DFT results

We ran PBEsol+SOC on Mn2Ga3 in P-3m1 (-2.4% biaxial strain in the (0001) plane) and found that its magnetic moment is 0.62 μB per atom.

We ran DFT-r2SCAN on VTe in Cmcm (+2.4% uniaxial strain along [100], other dimensions held) and found that its magnetic moment is 0.00 μB per atom.

We ran HLE16 on trigonal RbMgCrI6 in P312, No. 149 and found that its magnetic moment is 0.33 μB per atom.

We ran DFT-PBEsol on orthorhombic Hf2TiCrN4 in Pmm2, No. 25 (-1.6% biaxial strain in the (100) plane) (remark: doubtful: the k-mesh, or the interpolation on it, may be too coarse) and found that its magnetic moment is 0.24 μB per atom.

We ran MS2 on trigonal Cs2NaVI6 in P-3m1, No. 164 (+4.5% shear strain between [1-100] and [0001]) and found that its magnetic moment is 0.20 μB per atom.

When tetragonal VNi2Si3 in I-42d, No. 122 is calculated with v2-sregTM, the magnetic moment is 0.16 μB per atom.

We ran DFT-PBEsol on CrIn2Se2S2 in Imma (spins ferromagnetic) and found that its magnetic moment is 0.45 μB per atom.

When orthorhombic KU2Te6 in Immm, No. 71 is calculated with DFT-PBEsol, the magnetic moment is 0.42 μB per atom.

We ran DFT-r2SCAN on monoclinic Cr3PtAu4 in P2/m, No. 10 (+2.4% uniaxial strain along [100]) and found that its magnetic moment is 0.00 μB per atom.

We ran HSE12s on rhombohedral La2Fe17 in R-3m, No. 166 and found that its magnetic moment is 2.49 μB per atom.

When tetragonal MnCoTiSi2 in I-4m2, No. 119 is calculated with optB86b-vdW+SOC, the magnetic moment is 0.50 μB per atom.

When IrCo2Ni2 in C2/m is calculated with DFT (LDA), the magnetic moment is 0.92 μB per atom.

We ran DFT-PBEsol on trigonal IrAlCoCu in P3m1, No. 156 and found that its magnetic moment is 0.29 μB per atom.

We ran DFT-PBEsol on monoclinic CrFe2S4 in Cm, No. 8 and found that its magnetic moment is 0.13 μB per atom.

When USSe in Pnma (+0.5% uniaxial strain along [100]) is calculated with PBEsol+SOC, the magnetic moment is 0.52 μB per atom. In experiments on unstrained USSe (Pnma), the saturation moment per atom is 0.5 μB (magnetisation).

We ran DFT-PBEsol on orthorhombic FeCoPtPd in Pmmm, No. 47 (on the lattice of FeCoPtNi) and found that its magnetic moment is 1.30 μB per atom.

We ran DFT-r2SCAN on MnCo2Pt8 in C2/m and found that its magnetic moment is 0.95 μB per atom.

When KOsOCl4 in C2/m (+1.6% uniaxial strain along [010]) is calculated with HSE06+D3(BJ) (remark: doubtful: the k-mesh, or the interpolation on it, may be too coarse), the magnetic moment is 0.14 μB per atom.

We ran DFT (LDA) on hexagonal UCuGa in P-62m, No. 189 and found that its magnetic moment is 0.79 μB per atom.

When cubic Mn4CuTe8 in F-43m, No. 216 is calculated with DFT-HSE06, the magnetic moment is 1.02 μB per atom.

When trigonal RuPd3Co2 in P3m1, No. 156 is calculated with DFT (LDA), the magnetic moment is 0.60 μB per atom.

We ran DFT-HSE06 on KTiF2Cl2 in P4/mmm and found that its magnetic moment is 0.17 μB per atom.

When cubic Ti3PbO in Pm-3m, No. 221 (on the lattice of Ti3SnO) is calculated with DFT-r2SCAN, the magnetic moment is 0.76 μB per atom.

When Co3GeTe2 in P63/mmc is calculated with r²SCAN+rVV10, the magnetic moment is 0.26 μB per atom.